When InAl4As5 in I-4m2 is calculated with r2SCAN+rVV10, the magnetic moment is 0.00 Bohr magnetons per atom. When AlF in P3 (no spin) is calculated with r²SCAN, the ρ is 2.86 g/cm^3, the cohesion energy is 4.70 eV atom⁻¹ and the DOS at the Fermi level is 0.107 per eV per atom. When IrZrYO<sub>6</sub> in Pca2<sub>1</sub> is calculated with r²SCAN, the maximum local magnetic moment is 0.57 μ_B, the saturation magnetic polarisation J<sub>s</sub> is 0.00 T and the energetic preference for ferromagnetism over the lowest-lying alternative ordering is -77 meV per magnetic atom. We ran r2SCAN+rVV10 on WO<sub>3</sub> (tungstic oxide) in P31c and found that its atomic volume is 14.6 Å^3/atom. When WO3 (P21/c) is measured, the volume is 13.22 Å³/atom (diffraction). We ran r²SCAN on K3LiGe4 in Pnma and found that its atomic volume is 30.8 Å^3/atom. When Sn4PoSe3 in Pm-3m is calculated with r2SCAN+rVV10, the bulk modulus is 52 GPa. We ran r²SCAN on GaAu<sub>3</sub>O<sub>4</sub> in Cmmm and found that its magnetic moment is 0.00 Bohr magnetons per atom. We ran r²SCAN on IrLuO<sub>4</sub> in P2/c and found that its enthalpy of formation is -2.02 eV atom⁻¹. We ran the RPA on a reaction (on r2SCAN's orbitals) on orthorhombic SnPd<sub>2</sub> (reaction: uptake_S) and found that its energy released on reaction with solid S (RPA) is 0.33 eV per S atom. We ran PBEsol+DMFT at 600 K, paramagnetic on RuRh<sub>2</sub>O<sub>6</sub> in P4<sub>2</sub>/mnm (double counting: following, bands: pbesol, kelvin: 600) and found that its charge gap of the paramagnetic DMFT solution is 0.0 eV, its maximum persistent local magnetic moment along one axis in the paramagnetic state (DMFT) is 1.90 μ_B and its maximum DMFT instantaneous local moment √⟨m_z²⟩ is 2.38 μ_B. We ran r²SCAN on Fe5Si3 in I4/mcm and found that its enthalpy of formation is -0.24 eV atom⁻¹. In the lab, Fe5Si3 (P63/mcm) shows a formation enthalpy of -245 kJ/mol (298 K). When ordered AgIn<sub>0.5</sub>Ga<sub>0.5</sub>Se<sub>2</sub> in I-4 is calculated with G0W0 with the Wannier-Mott model (from r2SCAN) (remark: with the binding by the Wannier-Mott model), the calculated optical band gap (G0W0-BSE) is 1.19 eV and the lowest direct exciton energy (G0W0+BSE) is 1.19 eV. In experiments on AgIn0.5Ga0.5Se2 (alloy, I-42d), the band gap is 1.4 eV (optical transmission edge). We ran r²SCAN on NiMnSc in Imma and found that its atomic volume is 15.0 Å^3/atom. When VHf<sub>2</sub>N<sub>4</sub> in Cmcm is calculated with r²SCAN, the enthalpy of formation is -1.52 eV atom⁻¹. We ran the RPA on the spins' coupling (on r2SCAN+U's orbitals) on CrAlZnO<sub>4</sub> in Imma and found that its RPA energy difference ΔE = E(AFM) − E(FM) is -16 meV per magnetic atom. We ran r2SCAN+rVV10 on VNbS<sub>4</sub> in Pbcm and found that its maximum local magnetic moment is 1.15 μ_B, its saturation magnetic polarisation J<sub>s</sub> is 0.00 T and its energetic preference for ferromagnetism over the lowest-lying alternative ordering is -5.7 meV per magnetic atom. When GaInCuAgS<sub>4</sub> in I-4 is calculated with r²SCAN, the G is 24 GPa and the tensile modulus is 65 GPa. When Fe<sub>2</sub>FrCl<sub>7</sub> in P2<sub>1</sub>/m is calculated with r2SCAN+U, the atomic volume is 28.0 Å^3/atom. We ran r²SCAN on PdNi<sub>3</sub>Cr<sub>3</sub> in P4/mmm and found that its maximum local magnetic moment is 2.94 μ_B, its saturation magnetic polarisation J<sub>s</sub> is 0.13 T, its absolute spin polarisation at the Fermi level is 27 % and its energetic preference for ferromagnetism over the lowest-lying alternative ordering is -210 meV per magnetic atom. When Fe<sub>3</sub>Bi<sub>4</sub>O<sub>12</sub> in I-43d (transition: Néel) is calculated with HSE06 fit to orders, the θ<sub>CW</sub> (HSE06, fit to magnetic configurations) is -73 K. When K<sub>2</sub>SeI<sub>6</sub> in I4/m is calculated with HSE, the calculated minimum vertical gap between the valence and conduction bands is 1.90 eV and the calculated band-gap energy (incl. SOC) is 1.62 eV. When HgCs<sub>2</sub>P in R-3m is calculated with r2SCAN+rVV10, the bulk modulus is 17 GPa. When Ag<sub>3</sub>Co<sub>3</sub>Y in Cmcm is calculated with r²SCAN (remark: the magnetic order is undecided), the magnetic moment is 0.75 Bohr magnetons per atom. We ran r²SCAN on FeMnBiBaO<sub>5</sub> in P4/nmm and found that its atomic volume is 13.5 Å^3/atom. We ran r²SCAN on Co<sub>2</sub>Mg<sub>2</sub>H in P4/mmm and found that its bulk modulus is 85 GPa. We ran r2SCAN+rVV10 on AlTiS3 in P63/mmc and found that its enthalpy of formation is -1.38 eV atom⁻¹. When AuIrO4 in C2/m is calculated with r²SCAN (remark: the magnetic order is undecided), the maximum local magnetic moment is 0.25 μ_B, the saturation magnetic polarisation J<sub>s</sub> is 0.05 T, the absolute spin polarisation at the Fermi level is 14 % and the energetic preference for ferromagnetism over the lowest-lying alternative ordering is 1 meV per magnetic atom. When FeOBr (iron(III) oxybromide) in Pca2<sub>1</sub> is calculated with r2SCAN+U+rVV10, the G is 11 GPa and the tensile modulus is 28 GPa. We ran r2SCAN+rVV10 on In<sub>5</sub>ScS<sub>4</sub> in Pnnm and found that its ρ is 4.76 g/cm^3, its E<sub>hull</sub> (compound itself excluded from the hull) is 121 meV per atom, its cohesion energy is 3.76 eV atom⁻¹ and its DOS at the Fermi level is 0.14 per eV per atom. We ran r²SCAN on Sr2Si in C2/m (no spin) and found that its calculated VBM–CBM gap is 0.00 eV. When ordered K<sub>0.5</sub>Li<sub>0.5</sub>V<sub>2</sub>O<sub>4</sub> in C2/m is calculated with r2SCAN+U, the atomic volume is 10.8 Å^3/atom. When BiTeS<sub>4</sub> in P4/nmm is calculated with r2SCAN+rVV10, the enthalpy of formation is 0.08 eV atom⁻¹.